Calculated properties

Within BLYP, farringtonite (Mg3(PO4)2) is found to have a formation energy per atom of -2.72 eV per atom. Experiment gives it a formation enthalpy of -3780 kJ/mol (powder, 298 K, tabulated thermochemical value).

Within SCAN, CuP2 (P2_1/c, #14) is found to have a formation energy per atom of -0.16 eV per atom. In experiments on CuP2 (P21/c), the formation enthalpy is -121 kJ/mol (298 K).